Compound	Space group	Case	Theory	Remark	Theoretical bandgap energy [eV]	experiment
Fe1 Mn1 Ni8 Pt2	C2/m	-	HISS	-	0.0	-
LaZnAs	P3m1	-	DFT (PBEsol)	-	0.0	-
As4 B1 In3	Pmm2	-	DFT (r2SCAN)	doubtful: the gap is so narrow that the bands may be crossed or inverted	0.1	-
La1 O2 Rb1	P6_3/mmc	-	hybrid DFT (HSE06)	-	5.0	-
rock-salt strontium monoxide	-	ε = +2.25% along [001], all other strain components zero	DFT-LDA	-	3.1	unstrained SrO (Fm-3m): band gap = 5.7 eV
Se2 Te2 V1 Zr1	P2/m	keeping the ZrHfSe2Te2 lattice	r²SCAN+rVV10	-	0.0	-
half-Heusler ScAuSn	F-43m	-	PBE0	-	1.0	-
SiBr3	R-3	-	HSE06+D3	-	5.3	-
Se6 Sn2 Ti1	R-3	-	r²SCAN+D3(BJ)	doubtful: it relaxed to a cell whose proportions differ from the given one's by over 8%	0.0	-
zinc metagermanate (ZnGeO3)	Amm2	-	DFT (r2SCAN)	-	1.9	-
indium gallium zinc oxide (InGaZnO4)	R3m	P = 8 GPa	DSH	-	4.4	InGaZnO4 (R-3m) at ambient pressure: band gap = 3.27 eV (powder, optical gap)
ZrTe2	P63mc	-	rMS-RPBEl	-	0.0	-